Simulation summary

* CuGaAsBr in I2_12_12_1: hybrid DFT (HSE06) theoretical smallest valence-to-conduction band gap at the same k-point 1.199 eV
* rock-salt barium telluride: MS2 theoretical smallest valence-to-conduction band gap at the same k-point 2.236 eV
* CdZn5O6 in P3m1: HSEsol theoretical smallest valence-to-conduction band gap at the same k-point 1.614 eV
* YSc2In2N5 in R-3m, (11-20) in-plane biaxial strain of +1%: DFT (PBEsol) theoretical smallest valence-to-conduction band gap at the same k-point 1.661 eV
* NaCl-type cesium iodide: PBE0@PBE theoretical smallest valence-to-conduction band gap at the same k-point 5.707 eV; vs measured: CsI (Pm-3m): band gap = 6.2 eV
* ordered Ga0.4In0.2Al0.4N in R3m, +2% biaxial strain in (0001), no Poisson relaxation: DFT (LDA) theoretical smallest valence-to-conduction band gap at the same k-point 2.043 eV
* ordered In0.5Al0.5Sb in P3m1, (0001) in-plane biaxial strain of -1%: RPBE (remark: doubtful: the gap is so narrow that the bands may be crossed or inverted) theoretical smallest valence-to-conduction band gap at the same k-point 0.139 eV
* Bi2SSeTe, 2D form: DFT (PBEsol) theoretical smallest valence-to-conduction band gap at the same k-point 1.284 eV
* Zn5S2Se3 in I-4m2: WC theoretical smallest valence-to-conduction band gap at the same k-point 1.240 eV; vs measured: ZnS0.4Se0.6 (alloy, F-43m): band gap = 2.83 eV (film, optical transmittance)
* YInSi2O7 in C2: GW (G0W0 from PBE) theoretical smallest valence-to-conduction band gap at the same k-point 5.870 eV
* Pb2AlNbO6 in P4/mmm, +3% uniaxial deformation along [110]: mBJ theoretical smallest valence-to-conduction band gap at the same k-point 1.236 eV
* coesite (silicon dioxide), -4.5% biaxial strain in (001), no Poisson relaxation: AM05 theoretical smallest valence-to-conduction band gap at the same k-point 6.549 eV; vs measured: unstrained SiO2 (P42/mnm): optical gap = 8.75 eV (single crystal, 290 K, optical absorption threshold)
* ordered Mg0.5Zn0.5SnO3 in R3, +2.4% biaxial strain in (0001), no Poisson relaxation: PBE+D3(BJ) (remark: doubtful: the cell isn't fully relaxed) theoretical smallest valence-to-conduction band gap at the same k-point 1.510 eV
* Sc2O3 in P42/mcm: DFT (PBEsol) theoretical smallest valence-to-conduction band gap at the same k-point 0.458 eV; vs measured: Sc2O3 (cubic, Ia-3): band gap = 6.0 eV
* ordered MoSe0.5Te1.5 in P3m1, -3% uniaxial deformation along [0001]: hybrid DFT (HSE06) theoretical smallest valence-to-conduction band gap at the same k-point 1.060 eV
* HfMoO5 in Pm, -1.5% uniaxial deformation along [100]: PBE0@PBE theoretical smallest valence-to-conduction band gap at the same k-point 3.045 eV